First-principles data

| Formula | Symmetry | System | experiment | Method | Result |
|---|---|---|---|---|---|
| HfZrN2 | P4/mmm, no. 123 | at the lattice parameters of HfTiN2 | - | PBE | bulk modulus B 392 GPa |
| RbBiO2 | R-3m, no. 166 | - | - | HSE06 | calculated band gap 1.70 eV |
| SnSiO4 | Cmmm, no. 65 | +1% biaxial (010) strain at constant perpendicular cell length | - | PBEsol | lowest q = 0 optical phonon frequency ν_opt (minus sign if imaginary) 151.8 1/cm |
| In3Ga3N4As2 | P3m1, no. 156 | -0.5% (10-10) biaxial strain | - | PET-OMAD-S (machine-learned potential) | total energy per atom referenced to zero strain 0.449 meV atom⁻¹; average in-plane stress (tensile positive) -0.852 GPa |
| zirconium diselenide | Fm-3m, no. 225 | - | ZrSe2 (hexagonal, P-3m1): density = 5.48 g/cm³ | PBEsol | theoretical density 6.005 g/cm^3; average nearest-neighbor distance ⟨dNN⟩ 2.818 Å; cell length a 6.508 Å; average distance from the Se site to its 4 nearest neighbors 2.818 Å |
| GdTi3F15 | R3m, no. 160 | - | - | PBE+U | magnetic moment per atom 0.37 μB/atom |
| RbLaS2 | R-3m, no. 166 | +1.2% (10-10) biaxial strain | unstrained RbLaS2 (R-3m): c = 22.93 Å (X-ray diffraction) | r2SCAN | unit cell dimension c 23.24 Å; theoretical density 3.814 g/cm^3; average nearest-neighbor distance ⟨dNN⟩ 3.043 Å; shortest center-to-vertex distance in the La coordination polyhedron 2.919 Å; longest La–neighbour distance in the first coordination sphere 2.936 Å; (10-10) out-of-plane strain -0.757 % |
| CuBiBr2I2 | P2/m, no. 10 | - | - | LDA (VWN) | calculated band gap 0.27 eV |
| VMoSSe3 | P3m1, no. 156 | - | - | rev-vdW-DF2 | magnetic moment per atom 0.14 μB/atom |
| TaNb4N5 | P-6m2, no. 187 | - | - | PBEsol | average volume per atom 10.6 Å³ per atom |
| CrNbC2 | P4/mmm | - | - | PET-OMat-S (machine-learned potential) | bulk modulus B 210 GPa |
| Zr3Ge3N8 | R3, no. 146 | - | - | PBEsol | average volume per atom 12.5 Å³ per atom |
| FeSbO4 | F222 | - | - | r2SCAN | maximum spin magnetic moment on a single atom 3.863 μ_B |
| Cu2ZnZrS4 | I-42m, no. 121 | -2.25% [001] uniaxial strain, lateral dimensions fixed | - | PBEsol | total energy per atom referenced to zero strain 3.251 meV atom⁻¹; tension-positive uniaxial stress -2.236 GPa |
| Ca2ZnBi2 | Ibam, no. 72 | - | - | PET-MAD-S 1.6 (machine-learned potential) | lowest q = 0 optical phonon frequency ν_opt (minus sign if imaginary) 50.77 1/cm |
| CsNaSn2Cl6 | P4/mmm, no. 123 | - | - | PET-OMat-S (machine-learned potential) | lowest q = 0 optical phonon frequency ν_opt (minus sign if imaginary) -89.83 1/cm |